Simulation summary

DFT (PBE) predicts that Tm3NiSi3 (C2/m) has a lattice constant a of 10.21 Å, a unit-cell parameter b of 4.144 Å, a length of lattice vector c of 13.36 Å and a β (conventional cell) of 110.5 °.
DFT (PBEsol) predicts that ordered Zr0.25Ti0.75Si0.75Ge0.25 (Pm) (-1.6% biaxial strain in the (001) plane) has a lattice constant a of 5.000 Å, a unit-cell parameter b of 3.626 Å, a length of lattice vector c of 6.735 Å, a calculated density of 5.326 g/cm³, an average nearest-neighbor distance of 2.497 Å and a minimum first-shell distance around Zr of 2.588 Å.
DFT (PBE) predicts that TiSiO4 (I41md) (at 3 GPa) has a lattice constant a of 6.212 Å, a length of lattice vector c of 5.741 Å, a calculated density of 4.197 g/cm³, an average nearest-neighbor distance of 1.798 Å, a minimum first-shell distance around O of 1.749 Å and a longest O bond length in the first coordination shell of 1.977 Å.
DFT (PBEsol) predicts that Pb2Ti2P3F3 (Pmmm) (-1.5% biaxial strain in the (001) plane) has a lattice constant a of 3.865 Å, a unit-cell parameter b of 4.877 Å, a length of lattice vector c of 9.013 Å, a calculated density of 6.451 g/cm³, an average nearest-neighbor distance of 2.317 Å and a minimum first-shell distance around Pb of 2.863 Å.
In the lab, BaVSe3 (P63/mmc) shows a = 6.999, c = 5.862 Å (295 K). DFT (PBE) predicts that hexagonal BaVSe3 has a lattice constant a of 7.012 Å, a length of lattice vector c of 5.980 Å, a calculated density of 5.546 g/cm³, an average nearest-neighbor distance of 2.715 Å, a minimum first-shell distance around V of 2.517 Å and a longest V bond length in the first coordination shell of 2.517 Å.
DFT (PBE) gives RuCoNi2Si8 (P2/m) (+2.4% biaxial strain in the (001) plane) a lattice constant a of 6.914 Å, a unit-cell parameter b of 3.920 Å, a length of lattice vector c of 6.672 Å, a calculated density of 4.945 g/cm³, an average nearest-neighbor distance of 2.356 Å and a minimum first-shell distance around Ni of 2.363 Å.
In experiments on TiPt3 (Pm-3m), a = 3.89 Å (L1_2). DFT (PBEsol) gives L12 TiPt3 a lattice constant a of 3.898 Å, a calculated density of 17.75 g/cm³ and an average nearest-neighbor distance of 2.756 Å.
DFT (PBE) gives ordered In0.5Ga0.5N (R3m) (-1.2% biaxial strain in the (0001) plane) a lattice constant a of 3.353 Å, a length of lattice vector c of 16.84 Å, a calculated density of 6.457 g/cm³, an average nearest-neighbor distance of 2.008 Å, a minimum first-shell distance around Ga of 1.939 Å and a longest Ga bond length in the first coordination shell of 2.033 Å.
r2SCAN meta-GGA gives Ag2Cu2Al3 (I4mm) (+0.5% biaxial strain in the (001) plane) a lattice constant a of 3.192 Å, a length of lattice vector c of 20.05 Å, a calculated density of 6.889 g/cm³, an average nearest-neighbor distance of 2.588 Å, a minimum first-shell distance around Cu of 2.485 Å and a longest Cu bond length in the first coordination shell of 2.781 Å.
DFT (PBEsol) predicts that Pb2HfSnO6 (Pmm2) has a lattice constant a of 4.097 Å, a unit-cell parameter b of 8.147 Å, a length of lattice vector c of 4.155 Å, a calculated density of 9.671 g/cm³, an average nearest-neighbor distance of 2.131 Å and a minimum first-shell distance around Sn of 2.016 Å.
DFT (PBE) predicts that RuNiAl2 (P4mm) (+1% uniaxial strain along [001]) has a lattice constant a of 2.991 Å, a length of lattice vector c of 17.38 Å, a calculated density of 6.851 g/cm³, an average nearest-neighbor distance of 2.546 Å, a minimum first-shell distance around Ru of 2.542 Å and a longest Ru bond length in the first coordination shell of 3.080 Å.
DFT (PBE) predicts that EuPd2Ge2 (P4/nmm) (+1.5% biaxial strain in the (110) plane) has a lattice constant a of 4.356 Å, a length of lattice vector c of 10.44 Å, a calculated density of 8.559 g/cm³, an average nearest-neighbor distance of 2.686 Å, a minimum first-shell distance around Eu of 3.261 Å and a longest Eu bond length in the first coordination shell of 3.424 Å.
DFT (PBE) gives CuGaPCl (R3m) (+1.5% uniaxial strain along [0001]) a lattice constant a of 3.865 Å, a length of lattice vector c of 19.67 Å, a calculated density of 3.909 g/cm³, an average nearest-neighbor distance of 2.311 Å, a minimum first-shell distance around P of 2.206 Å and a longest P bond length in the first coordination shell of 2.329 Å.
DFT (PBE) predicts that ordered Hg0.5Zn0.5S0.5Te0.5 (R3m) (at 2 GPa) has a lattice constant a of 4.252 Å, a length of lattice vector c of 20.66 Å, a calculated density of 6.555 g/cm³, an average nearest-neighbor distance of 2.462 Å, a minimum first-shell distance around Te of 2.618 Å and a longest Te bond length in the first coordination shell of 2.797 Å.
rev-vdW-DF2 gives ordered GeS0.25Se0.625Te0.125 (Pm) a lattice constant a of 8.758 Å, a unit-cell parameter b of 3.892 Å, a length of lattice vector c of 11.07 Å, a calculated density of 5.138 g/cm³, an average nearest-neighbor distance of 2.551 Å and a β (conventional cell) of 90.40 °.
DFT (PBEsol) gives In3GaAl2N6 (P3m1) a lattice constant a of 3.330 Å, a length of lattice vector c of 16.34 Å, a calculated density of 5.843 g/cm³, an average nearest-neighbor distance of 1.992 Å, a minimum first-shell distance around Ga of 1.951 Å and a longest Ga bond length in the first coordination shell of 2.011 Å.
DFT (PBE) gives Ga2CO (R3m) a lattice constant a of 3.328 Å, a length of lattice vector c of 16.02 Å, a calculated density of 5.428 g/cm³ and an average nearest-neighbor distance of 1.986 Å.
DFT (PBEsol) predicts that ordered Si0.5Ge0.5 (Cm) (+3.6% biaxial strain in the (001) plane) has a lattice constant a of 13.50 Å, a unit-cell parameter b of 4.074 Å, a length of lattice vector c of 6.683 Å, a calculated density of 3.717 g/cm³, an average nearest-neighbor distance of 2.421 Å and a minimum first-shell distance around Ge of 2.413 Å.
DFT (PBEsol) predicts that ordered Ge0.25Si0.75C (P3m1) has a lattice constant a of 3.115 Å, a length of lattice vector c of 10.20 Å, a calculated density of 3.973 g/cm³, an average nearest-neighbor distance of 1.894 Å, a minimum first-shell distance around C of 1.875 Å and a longest C bond length in the first coordination shell of 1.990 Å.
In experiments on SnS (Pnma), a = 11.188, b = 3.977, c = 4.318 Å (295 K, powder XRD, on the paper's own axes). In experiments on unstrained SnS (orthorhombic, Pnma), the density is 5.22 g/cm³ (298 K). DFT (PBEsol) predicts that tin monosulfide (Pnma) (-1% uniaxial strain along [001]) has a lattice constant a of 11.14 Å, a unit-cell parameter b of 4.002 Å, a length of lattice vector c of 4.184 Å, a calculated density of 5.368 g/cm³, an average nearest-neighbor distance of 2.625 Å and a minimum first-shell distance around Sn of 2.625 Å.
PBE+D3(BJ) predicts that ZrPtS4 (P2/m) (+2% uniaxial strain along [001]) has a lattice constant a of 5.586 Å, a unit-cell parameter b of 3.602 Å, a length of lattice vector c of 5.949 Å, a calculated density of 5.755 g/cm³, an average nearest-neighbor distance of 2.453 Å and a minimum first-shell distance around S of 2.421 Å.
When HfOS (P213) is measured, a = 5.682 Å (single crystal, X-ray diffraction). DFT (PBEsol) gives hafnium oxysulfide (P213) a lattice constant a of 5.653 Å, a calculated density of 8.330 g/cm³ and an average nearest-neighbor distance of 2.236 Å.
When Pd5Al3 (Pbam) is measured, a = 5.35, b = 10.41, c = 4.03 Å (diffraction, on the paper's own axes). When unstrained Pd5Al3 (Pbam) is measured, the density is 9.073 g/cm³ (X-ray). DFT (PBEsol) predicts that Pd5Al3 (Pbam) (-1.5% biaxial strain in the (010) plane) has a lattice constant a of 5.277 Å, a unit-cell parameter b of 10.64 Å, a length of lattice vector c of 3.956 Å, a calculated density of 9.163 g/cm³, an average nearest-neighbor distance of 2.541 Å and a minimum first-shell distance around Pd of 2.493 Å.
Measurements on unstrained SrTaNO2 (tetragonal perovskite, I4/mcm) find a = 5.702, c = 8.054 Å. DFT (PBEsol) predicts that perovskite SrTaNO2 (I4/mcm) (+1.2% biaxial strain in the (001) plane) has a lattice constant a of 5.662 Å, a length of lattice vector c of 8.157 Å, a calculated density of 7.991 g/cm³, an average nearest-neighbor distance of 2.152 Å, a minimum first-shell distance around Ta of 2.036 Å and a longest Ta bond length in the first coordination shell of 2.039 Å.
In the lab, unstrained SiC (33R, R3m) shows a = 3.08, c = 83.1 Å. In the lab, unstrained SiC (phase not stated) shows a density of 3.18 g/cm³ (fibre). DFT (PBEsol) gives 33R-silicon carbide (+1.6% uniaxial strain along [0001]) a lattice constant a of 3.075 Å, a length of lattice vector c of 84.42 Å, a calculated density of 3.179 g/cm³, an average nearest-neighbor distance of 1.889 Å, a minimum first-shell distance around C of 1.888 Å and a longest C bond length in the first coordination shell of 1.916 Å.
DFT (PBEsol) predicts that Ba2SnTiO6 (Amm2) (+1.5% uniaxial strain along [001]) has a lattice constant a of 8.000 Å, a unit-cell parameter b of 5.763 Å, a length of lattice vector c of 5.879 Å, a calculated density of 6.582 g/cm³, an average nearest-neighbor distance of 2.118 Å and a minimum first-shell distance around Sn of 2.053 Å.
In the lab, CuWO4 (P-1) shows a = 4.71, b = 5.845, c = 4.888 Å (on the paper's own axes) and a density of 7.5 g/cm³ (298 K). r2SCAN meta-GGA gives triclinic copper tungstate a lattice constant a of 4.704 Å, a unit-cell parameter b of 4.891 Å, a length of lattice vector c of 5.861 Å, a calculated density of 7.740 g/cm³ and an average nearest-neighbor distance of 1.859 Å.
PBE+U predicts that Cd2Fe2O5 (Cc) has a lattice constant a of 15.65 Å, a unit-cell parameter b of 5.622 Å, a length of lattice vector c of 5.614 Å and a β (conventional cell) of 111.0 °.
DFT (PBEsol) gives Pb2TiSnO6 (Pmm2) a lattice constant a of 3.998 Å, a unit-cell parameter b of 7.935 Å, a length of lattice vector c of 4.146 Å, a calculated density of 8.548 g/cm³, an average nearest-neighbor distance of 2.048 Å and a minimum first-shell distance around Ti of 1.775 Å.
When BeBr2 (Ibam) is measured, a = 5.569, b = 10.405, c = 5.543 Å (diffraction, on the paper's own axes) and the density is 3.465 g/cm³ (orthorhombic, 298 K). PBE+D3(BJ) predicts that α-beryllium bromide has a lattice constant a of 5.505 Å, a unit-cell parameter b of 10.42 Å, a length of lattice vector c of 5.499 Å, a calculated density of 3.554 g/cm³, an average nearest-neighbor distance of 2.189 Å and a minimum first-shell distance around Br of 2.189 Å.
DFT (PBE) gives TiMo2C3 (P-6m2) (+4.5% biaxial strain in the (0001) plane) a lattice constant a of 3.076 Å, a length of lattice vector c of 16.52 Å, a calculated density of 6.765 g/cm³, an average nearest-neighbor distance of 2.221 Å, a minimum first-shell distance around Mo of 2.193 Å and a longest Mo bond length in the first coordination shell of 2.271 Å.
As measured, CrP (Pnma) has a = 5.366, b = 3.13, c = 5.94 Å (diffraction, on the paper's own axes) and a density of 5.49 g/cm³ (theoretical density). DFT (PBE) predicts that MnP-type chromium phosphide (Pnma) has a lattice constant a of 5.331 Å, a unit-cell parameter b of 3.063 Å, a length of lattice vector c of 5.942 Å, a calculated density of 5.680 g/cm³, an average nearest-neighbor distance of 2.304 Å and a minimum first-shell distance around Cr of 2.304 Å.